Computed values

rMS-RPBEl run on α-silver gallium oxide [No. 166] finished: computed band gap E_g = 0.62 eV; vs experiment: band gap = 2.5 eV (3-layer polytype, powder, diffuse reflectance)
r2SCAN-L run on MgNb2Ti [P4/mmm] finished: heat of formation = 0.12 eV atom⁻¹
r2SCAN run on TiRu2P2 [I4/mmm] finished: cell volume per atom = 14.1 Å^3/atom
PET-MAD-S 1.6 (machine-learned potential) run on AuBrRb₂ [No. 63] finished: B_0 = 13 GPa